Calculations on B1 MgO with DFT (LDA) yield a V/N of 9.0 Å3/atom. In experiments on it, the volume is 9.35 Å³/atom (300 K, diffraction).

With MACE-MPA-0 (machine-learned potential), we obtain for CrCo₂Al in Fm3̄m, No. 225 a V/N of 11.6 Å3/atom.

Calculations on CdNaO₂ in P4/mmm, No. 123 with DFT-r2SCAN yield a V/N of 12.1 Å3/atom.

Calculations on Hf₄Co₇Ge₆ in Im3̄m, No. 229 (+0.75% biaxial strain in the (110) plane) with PET-OMat-S (machine-learned potential) yield a V/N of 14.3 Å3/atom.

Calculations on ZrSiTe in P4/nmm, No. 129 with PBE+D3(BJ) yield a V/N of 20.5 Å3/atom. Experimentally, it has a volume of 21.58 Å³/atom (diffraction).

Calculations on Li2YInO4 in I-4m2 with DFT-r2SCAN yield a V/N of 11.7 Å3/atom.

With PET-OMat-S (machine-learned potential), we obtain for wolframite NiWO₄ a V/N of 11.2 Å3/atom. Experimentally, it has a volume of 10.65 Å³/atom (diffraction).

With AM05, we obtain for WAl2 in Cmmm a V/N of 14.9 Å3/atom.

With PET-OMat-S (machine-learned potential), we obtain for TiMo in Cmmm (+1% biaxial strain in the (001) plane) a V/N of 16.1 Å3/atom.

Calculations on Mg2ZnO3 in Pmmm (at 3 GPa) with DFT-PBEsol yield a V/N of 9.3 Å3/atom.

Calculations on In₂Ga₂AlAs₅ in R3m, No. 160 (+1% biaxial strain in the (0001) plane) with PET-MAD-S 1.6 (machine-learned potential) yield a V/N of 25.4 Å3/atom.

With rev-vdW-DF2, we obtain for TiReS₂Te₂ in P6̄m2, No. 187 (at 1 GPa) a V/N of 21.5 Å3/atom.

With GFN1-xTB (tight binding), we obtain for Ga₂AlPAs₂ in Imm2, No. 44 (-0.5% biaxial strain in the (001) plane) a V/N of 22.6 Å3/atom.

Calculations on L12 NbRu3 in Pm-3m (-1.6% biaxial strain in the (001) plane) with PBE+D3(BJ) yield a V/N of 14.2 Å3/atom.

Calculations on Ni₂AlAsO₆ in Cmcm, No. 63 with PBE+U yield a V/N of 13.0 Å3/atom.

Calculations on MoAsBr in R3m, No. 160 (at 2 GPa) with PBE+D3(BJ) yield a V/N of 19.1 Å3/atom.

With MACE-MPA-0 (machine-learned potential), we obtain for In₆Sn in C2/m, No. 12 (+0.75% biaxial strain in the (001) plane) (remark: doubtful: it relaxed to a cell whose proportions differ from the given one's by over 8%) a V/N of 27.4 Å3/atom.

With DFT-PBE, we obtain for Pb₂ZrSnO₆ in P4/mmm, No. 123 a V/N of 14.3 Å3/atom.

Calculations on Co₂HfSi₂ in I4/mmm, No. 139 (-1.6% biaxial strain in the (001) plane) with MACE-MPA-0 (machine-learned potential) yield a V/N of 13.3 Å3/atom.

With DFT-PBE, we obtain for TiSi2O6 in C2 (-1% biaxial strain in the (001) plane) a V/N of 15.0 Å3/atom.

With PET-OMat-S (machine-learned potential), we obtain for AgCrS₂ in R3m, No. 160 (-3% biaxial strain in the (0001) plane) a V/N of 17.8 Å3/atom. In experiments on unstrained AgCrS2 (R3m), the volume is 18.11 Å³/atom (diffraction).

Calculations on AgAlSeS in I2₁2₁2₁, No. 24 with DFT-PBEsol yield a V/N of 22.3 Å3/atom.

With DFT-PBEsol, we obtain for Sn₅Ge₃Si₄ in P3m1, No. 156 (-3% uniaxial strain along [1-100]) a V/N of 26.1 Å3/atom.

With rSCAN, we obtain for GaAlAsSb in P3m1, No. 156 a V/N of 25.8 Å3/atom.

With DFT-PBEsol, we obtain for Si₄GeC₂Sn in Pm, No. 6 (Pm order with 57% unlike pairs) a V/N of 16.4 Å3/atom.

Calculations on MoSi in P2₁3, No. 198 with MACE-MPA-0 (machine-learned potential) yield a V/N of 14.6 Å3/atom.

Calculations on LiNbCl₃ in P6₃/mmc, No. 194 with SevenNet-l3i5 (machine-learned potential) yield a V/N of 29.7 Å3/atom.

Calculations on CrMoN2 in Cm (+1.2% biaxial strain in the (100) plane) with DFT-PBEsol yield a V/N of 9.1 Å3/atom.

Calculations on NiCuAl₃ in P3m1, No. 156 (at 10 GPa) with PET-OMat-S (machine-learned potential) yield a V/N of 13.3 Å3/atom.

With CHGNet 0.3.0+D3(BJ) (machine-learned potential), we obtain for MgAgP in Pnma, No. 62 a V/N of 16.9 Å3/atom.

With DFT (LDA), we obtain for cuprite-structure Ag₂O a V/N of 16.6 Å3/atom. As measured, it has a volume of 17.98 Å³/atom (diffraction).

With DFT-PBEsol, we obtain for FeAlO₃ in R32, No. 155 (at 4 GPa) a V/N of 9.0 Å3/atom. In the lab, FeAlO3 (Pna21) at ambient pressure shows a volume of 9.82 Å³/atom (30 K, diffraction).